hollandite-type Ir₄KO₈ in I4/m, no. 87 / GGA-PBE (remark: doubtful: the average over energy may be far from the value at the Fermi level itself, and can even change the other way) / density of states within about 0.4 eV of the Fermi level: 0.539 states/eV per atom
tantalum hemicarbide (Ta₂C) in Pbcn, no. 60 / GGA-PBE / density of states within about 0.4 eV of the Fermi level: 0.358 states/eV per atom
YGa₅N₆ in P3m1, no. 156 / DFT-LDA / mean electron effective mass: 0.17 electron masses
hcp Ru in P63/mmc, at 6 GPa / GFN1-xTB (tight binding) / volume: 13.7 Å³ per atom [observed: Ru (P63/mmc) at ambient pressure: volume = 13.55 Å³/atom (diffraction)]
silicon carbide (SiC) in P3m1, no. 156, -1.5% isotropic strain within the (101̄0) plane / GGA-PBE / volume: 10.3 Å³ per atom [observed: unstrained SiC (R3m): volume = 10.33 Å³/atom (diffraction)]
Li4ZrTiSi2O10 in P4mm, +2.4% biaxial strain in the (001) plane / PW91+U / mean electron effective mass: 2.11 electron masses
Sb₂GaN₃ in P3m1, no. 156 / GGA-PBEsol / density: 5.868 g/cm³ / mean distance to the nearest neighbour: 2.063 Å / lattice constant a: 3.237 Å / lattice constant c: 22.16 Å / mean distance from the Sb site to its 4 nearest neighbours: 2.409 Å
Pb₂Cu₅O₆ in P3̄1m, no. 162, cell parameters taken from Ag₅Pb₂O₆ / GGA-PBE / calculated band gap: 0.00 eV
Nb₄TaCN₄ in Amm2, no. 38 / DFT-LDA / density of states within about 0.2 eV of the Fermi level: 0.334 states/eV per atom
VTi₂HfS₈ in P2, no. 3 / GGA-PBE / density of states within about 0.4 eV of the Fermi level: 0.332 states/eV per atom / spin polarisation near the Fermi level: 70.67 % / largest spin moment on one atom: 0.959 μB
cobalt (Co) in Fd3̄m, no. 227 / r2SCAN meta-GGA / density of states within about 0.2 eV of the Fermi level: 0.797 states/eV per atom / spin polarisation near the Fermi level: -70.71 % / largest spin moment on one atom: 1.959 μB [observed: Co (P63/mmc): ordered moment = 1.72 μB (for Co, 0 K, neutron diffraction)]
KNbO3 in Pm-3m, +3% biaxial strain in the (001) plane / HSE06 hybrid DFT / calculated smallest direct gap: 3.247 eV
Pb2ZrTiO6 in P4mm / HSE06 hybrid DFT / calculated smallest direct gap: 3.919 eV
TiZr₂N₂O in I4/mmm, no. 139 / SevenNet-l3i5 (machine-learned potential) / bulk modulus: 249 GPa
AlGa₃As₄ in Pmm2, no. 25, uniaxial [100] strain of +3%, laterally clamped / HSE06@PBE / calculated smallest direct gap: 1.239 eV [observed: Ga0.75Al0.25As (alloy, F-43m): band gap = 1.81 eV (film, 300 K, direct, reflectivity)]
AgMo in Cmmm, no. 65 / GGA-PBEsol / density of states within about 0.2 eV of the Fermi level: 0.654 states/eV per atom / mean Fermi velocity: 5.909 10⁵ m/s / shear modulus (Hill average): 55.95 GPa / Young's modulus (Hill average): 153.3 GPa
lead diiodide (PbI₂), two-dimensional crystal / HSE06 hybrid DFT / calculated smallest direct gap: 3.624 eV
TaW2Ge3Si3 in I4mm / PET-OMat-S (machine-learned potential) / bulk modulus: 179 GPa
Zn₂SeTe in Pm, no. 6, -0.75% isotropic strain within the (001) plane / GGA-PBEsol / volume: 24.7 Å³ per atom
Hf₂SnZrSi₄O₁₆ in Immm, no. 71, -1.2% isotropic strain within the (001) plane / r2SCAN+D3(BJ)-ATM / calculated band gap: 2.87 eV
B₄Ge in R3̄m, no. 166 / GGA-PBE / density of states within about 0.4 eV of the Fermi level: 0.043 states/eV per atom
InScY₂N₄ in R3m, no. 160, at 4 GPa / GGA-PBEsol / hole mass (harmonic mean over directions): 0.419 m_e
3R-copper indium oxide, +0.75% isotropic strain within the (112̄0) plane / GGA-PBE / lowest optical phonon at the zone centre (negative if imaginary): 116.9 cm⁻¹
VMo₃S₈ in Imm2, no. 44, uniaxial [001] strain of +1.5% / PBE+D3(BJ) / volume: 17.1 Å³ per atom